crystal & symmetry & case & theory & remark & result & experiment \\
\hline
Ru3Zn2Si & Cmmm & in the unit cell of Ru3Al2Si & SevenNet-l3i5 (machine-learned potential) & - & lowest ω_opt(Γ) (< 0 if imaginary) 58.83 cm^-1 & - \\
CuZn2AlSe4 & I-42m & - & LDA & doubtful: it includes the strain energy of another functional's geometry & formation energy per atom -0.63 eV/atom & - \\
In2Al3As2Sb3 & R3m & - & SevenNet-0 (machine-learned potential) & - & stiffness matrix element C44 15.83 GPa; VRH Poisson's ratio 0.337; empirical-model Hv 2.556 GPa; longitudinal sound speed in the polycrystalline material 3.883 km s⁻¹; isotropic aggregate VS 1.925 km s⁻¹; Debye characteristic temperature from elastic data 207.0 K & - \\
AgAlS2 & R-3m & - & HSE06 & - & mean atomic volume 19.8 Å^3/atom & AgAlS2 (P3m1): volume = 18.14 Å³/atom (diffraction) \\
LaPdSn & P63/mmc & - & HSE06 & - & lowest ω_opt(Γ) (< 0 if imaginary) 39.29 cm^-1 & - \\
Sc3Bi2AgSe8 & R3m & - & HSE06 & - & mean atomic volume 27.7 Å^3/atom & - \\
PtSiS & Pca21 & at 5 gigapascals & SevenNet-0+D3(BJ) (machine-learned potential) & - & mean atomic volume 15.6 Å^3/atom & - \\
Cd2Pb2SeS3 & C2 & - & PBEsol & without LO-TO splitting & ω_max(Γ) 243 cm^-1 & - \\
W3MoN4 & P3m1 & - & HSE06 & - & N(E) within ~0.2 eV of EF 0.509 states/eV per atom & - \\
Mg2Y2LuIn & P-3m1 & +0.75% biaxial strain in the (0001) plane & rev-vdW-DF2 & - & N(E) within ~0.2 eV of EF 0.841 states/eV per atom & - \\
MgYPdAg & F-43m & - & r2SCAN & - & formation energy per atom -0.54 eV/atom & - \\
K2SCl4 & I4/mmm & - & PBEsol & - & formation energy per atom -1.23 eV/atom & - \\
Mn3Co4Ru2Bi3 & Imm2 & - & HSE12s & doubtful: the reference from which the result counts may be unsound & mixing enthalpy with respect to Fm-3m MnRu2Bi and Fm-3m MnCo2Bi -13.18 meV per atom & - \\
SnGeSi6 & P-42m & under biaxial strain of -2.4% in the (001) plane & PBEsol & without LO-TO splitting & ω_max(Γ) 481 cm^-1 & - \\
La2Sc & Cmcm & - & LDA & - & N(E) within ~0.4 eV of EF 1.615 states/eV per atom & - \\
YAlIn2N4 & P-42m & - & r2SCAN & - & lowest ω_opt(Γ) (< 0 if imaginary) 123.3 cm^-1; ⟨ε∞⟩ 6.314; polarization-averaged long-wavelength refractive index 2.513 & - \\
InAlN2 & P3m1 & uniaxial strain ε = +1% along [0001] & vdW-DF-cx & - & electron effective mass 0.15 m0 & - \\
MnFe2ZnN & P4/mmm & biaxially strained by +2% in the (110) plane, cell otherwise fixed & HSE06 & - & N(E) within ~0.2 eV of EF 0.268 states/eV per atom; spin polarization around the Fermi energy -48.84 %; largest atomic spin magnetic moment 3.592 Bohr magnetons; strain energy per atom 7.870 meV per atom; mean in-plane stress (negative in compression) 4.816 GPa & - \\
NaHClBr & Cm & biaxially strained by +1.5% in the (100) plane, cell otherwise fixed & PBEsol & - & low-frequency dielectric constant 7.8 & - \\
LiAgF2 & R-3m & - & PBEsol & - & mean atomic volume 11.7 Å^3/atom & - \\
LaSc2Ga2 & I4/mmm & - & AM05 & - & lowest ω_opt(Γ) (< 0 if imaginary) 111.2 cm^-1 & - \\
Pb2Sn2HgSe5 & Cm & in the unit cell of Pb2Sn2HgS5 & PBEsol & - & theoretical band gap 0.00 eV & - \\
TaW3 & Cmcm & - & BEEF-vdW & - & formation energy per atom -0.08 eV/atom & - \\
BaAg2HfSe4 & I222 & - & r2SCAN & - & harmonic mean of the directional hole effective masses 0.366 m0; Voigt–Reuss–Hill shear modulus 11.04 GPa; E_Hill 29.76 GPa; VRH Poisson's ratio 0.348; longitudinal sound speed in the polycrystalline material 2.767 km s⁻¹; isotropic aggregate VS 1.337 km s⁻¹ & - \\
Ta3WAs4 & C2 & - & HSE06 & - & N(E) within ~0.2 eV of EF 0.347 states/eV per atom & - \\
Ag2ZnSnTe4 & I-4 & - & SevenNet-l3i5 (machine-learned potential) & - & mean atomic volume 33.1 Å^3/atom & - \\
In2Ga5N4As3 & Cm & - & LDA & doubtful: it includes the strain energy of another functional's geometry & formation energy per atom -0.36 eV/atom & - \\
CaSn2Pb2S5 & Imm2 & - & PET-MAD-S 1.6 (machine-learned potential) & - & formation energy per atom -0.93 eV/atom & - \\
SnGe8C3 & Pmm2 & - & GFN1-xTB (tight binding) & - & lowest ω_opt(Γ) (< 0 if imaginary) -840.7 cm^-1 & - \\
MgWO4 & Cmcm & - & PBEsol & doubtful & electron effective mass 4.44 m0 & - \\
AgLaF4 & P4/mmm & - & r2SCAN & - & Voigt–Reuss–Hill shear modulus 24.34 GPa; E_Hill 65.86 GPa; stiffness matrix element C11 143.3 GPa; stiffness matrix element C12 63.46 GPa; stiffness matrix element C13 47.25 GPa & - \\
RbNaAsH & P3m1 & on the lattice of CsNaAsH & HSE06 & - & theoretical direct gap Eg,dir 1.408 eV & - \\